DFT results

formula & space group & case & method & result & measured \\
\hline
alpha-strontium cyanamide & - & O(N) defect & the study of a defect in HSE06 (with r2SCAN+rVV10's lattice and size correction) & HSE06 defect acceptor level above the VBM 3.15 eV; deepest defect level from the nearest band edge (HSE06) 1.74 eV; dopant donor level below the CBM (HSE06) 1.74 eV & - \\
La4Pd3Cu & Pmm2 & - & r2SCAN meta-GGA & ρ_calc 7.61 g cm⁻³; energy relative to the most stable decomposition products 9 meV per atom; cohesive energy (E_coh) 4.65 eV per atom; density of states at the Fermi level 0.86 per eV per atom & - \\
Mg2ZnP2 & P3m1, No. 156 & - & r2SCAN+rVV10 & total magnetic moment per atom 0.00 μB per atom & - \\
SrAg2GeSe4 & I222 & - & r2SCAN meta-GGA & ΔH_f -0.80 eV per atom & - \\
beta-tantalum oxynitride & - & - & DFT (PBEsol) & cell volume per atom 10.6 Å3/atom & volume 10.66 Å³/atom (diffraction) \\
rock-salt barium monoxide & Fm-3m, No. 225 & - & an optimally tuned hybrid with spin-orbit coupling & theoretical bandgap energy 3.94 eV & band gap 4.0 eV (rocksalt) \\
Ti4N & Cmmm, No. 65 & dilute limit of Mo doping & r2SCAN meta-GGA & dissolution energy of molybdenum 0.52 eV; dissolution energy of molybdenum at saturation 0.78 eV; change in crystal volume on incorporating a single molybdenum impurity -1.9 Å³ & - \\
Ti4MoGe3 & I4/mcm, No. 140 & O(i) defect & r2SCAN meta-GGA & E_b of one added O atom 2.68 eV; relaxation volume Ω_rel of an interstitial oxygen atom 9.8 Å³; O-induced change in net cell magnetic moment (one atom added) 0.00 μB & - \\
U2GaAl3 & R-3m, No. 166 & - & r2SCAN meta-GGA & ΔH_f -0.30 eV per atom & - \\
EuCu2O4 & I4_1/a, No. 88 & - & r2SCAN meta-GGA & maximum on-site magnetic moment 6.11 μB; magnetic polarization J 1.03 T; abs(P(E_F)) 100 %; ferromagnetic stabilization energy relative to the lowest competing magnetic order 11 meV per magnetic atom & - \\
CdPtF6 & R-3 & - & HSE06 hybrid DFT & theoretical E_g (direct) 4.46 eV; theoretical fundamental gap including spin–orbit effects 4.29 eV & - \\
silver gallium telluride & I-42d, No. 122 & temperature: 300, doping: 20 & r2SCAN meta-GGA & thermoelectric power factor (PF) anisotropy ratio, best/worst axis, with electron doping optimized for the best axis (T = 300 K) 1.1; complexity factor (p-type, 10²⁰ carriers/cm³, 300 K) 1.7; ratio of the maximum p-type power factor along the best axis to the worst-axis power factor at the same carrier concentration and 300 K 1.3 & - \\